First-principles data

Formula; Space group; System; Method; Result; experiment
Th₃Ge₂; P4/mbm; (001) biaxial strain, ε = -0.75%; DFT-PBEsol; "electronic DOS in a window of about ±0.2 eV centered on the Fermi energy 0.852 states/eV per atom; E(ε) − E(0) 1.337 meV per atom; mean in-plane stress σ∥ (positive = tensile) -1.127 GPa"; -
TiO₂-II; Pbcn; uniaxial strain ∥ [001]: +1.6%; Buckingham (force field); average volume per atom 10.1 A^3/atom; unstrained TiO2 (P42/mnm): volume = 10.41 Å³/atom (diffraction)
CsCl-type CaPd; Pm-3m; -; DFT-PBE; "electronic DOS in a window of about ±0.2 eV centered on the Fermi energy 0.406 states/eV per atom; isotropically averaged Drude plasma energy 4.677 eV; product of resistivity and electron mean free path, averaged over directions 16.82 10⁻¹⁶ Ω m²"; -
Cd3NiS4; Amm2; -; PET-OMat-S (machine-learned potential); average volume per atom 23.5 A^3/atom; -
HfWO₅; Pmc2₁; with the lattice vectors of TiWO₅; DFT-r2SCAN; calculated Eg 3.37 eV; -
tetragonal MoSi₂; -; under 3 GPa pressure; DFT-PBEsol; relative change in volume ΔV/V0 -1.330 %; -
Ge2SbAlTe5; P3m1; -; rVV10; "calculated density 5.777 g/cc; mean nearest-neighbor separation 2.947 Å; unit cell dimension a 4.254 Å; cell length c 17.09 Å; mean bond length between the Al site and its 3 nearest neighbours 2.824 Å"; -
La₂BiAlO₆; P4/mmm; under 3 GPa pressure; DFT-PBEsol; "unit cell dimension a 4.127 Å; cell length c 7.999 Å; calculated density 7.431 g/cc; mean nearest-neighbor separation 2.101 Å; mean bond length between the Bi site and its 6 nearest neighbours 2.122 Å"; -
LaCo₂BO₆; R32; -; MACE-MPA-0 (machine-learned potential); softest optical mode frequency at q = 0 (negative if unstable) -110.8 cm-1; -
marcasite-type RuP₂; -; -; DFT (LDA); "Voigt–Reuss–Hill shear modulus 148.9 GPa; Young's modulus (Voigt–Reuss–Hill average) 360.6 GPa; VRH Poisson's ratio 0.211; polycrystalline longitudinal sound velocity 8.006 km/s; speed of sound (shear waves, polycrystal) 4.843 km/s"; -
NbWMo₂S₈; P3m1; uniaxial strain ∥ [1-100]: -0.75%; PBE+D3(BJ); "unit cell dimension a 3.170 Å; cell length c 24.03 Å; calculated density 5.729 g/cc; mean nearest-neighbor separation 2.411 Å; smallest first-neighbour distance of niobium 2.436 Å; longest Nb bond length in the first coordination shell 2.442 Å"; -
ordered YSc₁.₅AlIn₀.₅N₄; Pmm2; -; DFT-PBEsol; CBM effective mass 0.32 mₑ; -
ordered TlInI₀.₅Cl₀.₅Br; P4mm; uniaxial strain ∥ [110]: -2.4%; PET-OMAD-S (machine-learned potential); average volume per atom 30.1 A^3/atom; -
ordered Sc₀.₅Al₀.₅Ti₂N; P-6m2; -; MACE-MPA-0 (machine-learned potential); formation energy per atom -1.05 eV atom⁻¹; -
CoCrCl₆; -; 2D form, uniaxial Δa/a0 = +4%, with a the shortest lattice vector; MACE-MPA-0 (machine-learned potential); "E(ε) − E(0) 3.302 meV per atom; uniaxial stress (tension positive) 0.729 N/m"; -
Y₂CdS₄ thiospinel; -; (001) biaxial strain, ε = +1%; DFT-r2SCAN; calculated minimum direct energy gap 1.558 eV; -
AgCu₂Sn; F-43m; -; DFT (LDA); average volume per atom 15.0 A^3/atom; -
O1-NiO₂; -; (0001) biaxial strain, ε = +0.5%; GW (G0W0@PBE); calculated Eg 1.48 eV; -
MgNd₂Cu₂; P4/mbm; (001)-plane biaxial strain: -2.4%, cell clamped out of plane; MACE-MPA-0 (machine-learned potential); "E(ε) − E(0) 10.09 meV per atom; mean in-plane stress σ∥ (positive = tensile) -2.952 GPa"; -
BaAg₂S₂; P-3m1; -; DFT-PBEsol; calculated Eg 0.88 eV; -
BiSbSe3; -; sheet; DFT-r2SCAN; calculated Eg 0.90 eV; -
rorisite (CaFCl); P4/nmm; (100) biaxial strain, ε = +3.6%; PET-MAD-S 1.6 (machine-learned potential); average volume per atom 18.0 A^3/atom; unstrained CaFCl (P4/nmm): volume = 17.23 Å³/atom (diffraction)
TaSnTe₄; P2/m; -; r²SCAN+rVV10; "calculated density 7.277 g/cc; mean nearest-neighbor separation 2.821 Å; unit cell dimension a 6.561 Å; lattice parameter b 3.816 Å; cell length c 7.388 Å; cell angle beta (conventional cell) 92.56 degrees"; -
ordered Cd₀.₂₅Mg₀.₅Zn₀.₂₅S₀.₇₅Se₀.₂₅; Cm; (001) biaxial strain, ε = -1.2%; DFT (LDA); "direction-averaged hole mass mh (harmonic mean) 0.443 mₑ; E(ε) − E(0) 1.302 meV per atom; mean in-plane stress σ∥ (positive = tensile) -0.767 GPa"; -